Simulation summary

Compound & Symmetry & System & experiment & Functional & Volume [Å³/atom] \\
\hline
hexagonal NiCrAs & P-62m, hexagonal & ε_[11-20] = -0.75%, uniaxial & unstrained NiCrAs (P-62m): volume = 13.09 Å³/atom (diffraction) & DFT-LDA & 11.9 \\
rhombohedral Cu$_{6}$Au & R-3m, rhombohedral & - & - & RPBE & 13.6 \\